Computed values

* In3As2Sb in #71, +2% biaxial strain in the (001) plane: HISS calculated electronic band gap 0.0 eV
* Al3As2Sb in #164: DFT-HSE06 calculated electronic band gap 0.0 eV
* RuCo4Si5 in #83: SOGGA calculated electronic band gap 0.0 eV
* MgBe3Se4 in P-43m: GW (G₀W₀@r2SCAN) calculated electronic band gap 4.2 eV
* Ga3PdAgRhY3 in #174, +1.5% uniaxial strain along [11-20], other dimensions held: DFT-r2SCAN calculated electronic band gap 0.0 eV
* AlGeTe3 in #162: N12-SX calculated electronic band gap 1.7 eV
* Ir3Nb in #221: DFT-HSE06 calculated electronic band gap 0.0 eV
* Ni3Pt4W in #139: HSE12s calculated electronic band gap 0.0 eV
* WPdS2Se2 in #12: DFT-HSE06 calculated electronic band gap 0.0 eV
* AgNCO in R3m, on the lattice of NaNCO: OFR2 calculated electronic band gap 1.6 eV
* HfWSe4 in P-3m1: DFT-HSE06 calculated electronic band gap 0.0 eV
* PbFe2Ba3O9 in #164: DFT-HSE06 calculated electronic band gap 0.0 eV
* Al5NP2As2 in #160: DFT-r2SCAN calculated electronic band gap 0.4 eV
* RhIrBaP2 in #119: DFT-HSE06 calculated electronic band gap 0.0 eV
* Bi2AlSe4 in #166, on the lattice of InBi2Se4: HISS calculated electronic band gap 0.0 eV
* Al3CuRh4 in #47, at 1.5 GPa: DFT-HSE06 calculated electronic band gap 0.0 eV
* PdTiGe in #189, +2% uniaxial strain along [1-100]: MS-B86bl calculated electronic band gap 0.0 eV
* Y4Rh3Pt in P4/mmm: OFR2 calculated electronic band gap 0.0 eV
* C8H10ClN3O in #2, at 1.5 GPa: DD-RSH-CAM calculated electronic band gap 5.1 eV
* CuGaO2 in #166, on the lattice of AuCuO2: DFT-r2SCAN (remark: doubtful: the gap is so narrow that the bands may be crossed or inverted) calculated electronic band gap 0.1 eV [expt.: unstrained CuGaO2 (Pna21): band gap = 1.47 eV (powder, diffuse reflectance absorption edge)]
* Magnéli phase V8O15, +1.5% uniaxial strain along [010]: DFT-HSE06 (remark: doubtful) calculated electronic band gap 0.9 eV
* La2Zr2O7 in Fd-3m: DFT-r2SCAN calculated electronic band gap 4.6 eV
* Cr3C2 in Cmcm: HSE12 calculated electronic band gap 0.0 eV [expt.: Cr3C2 (Pnma): band gap = 0 eV (metallic, no gap)]
* Zn2HgBe2Se5 in #160, +1.5% uniaxial strain along [11-20], other dimensions held: DFT-HSE06 calculated electronic band gap 1.5 eV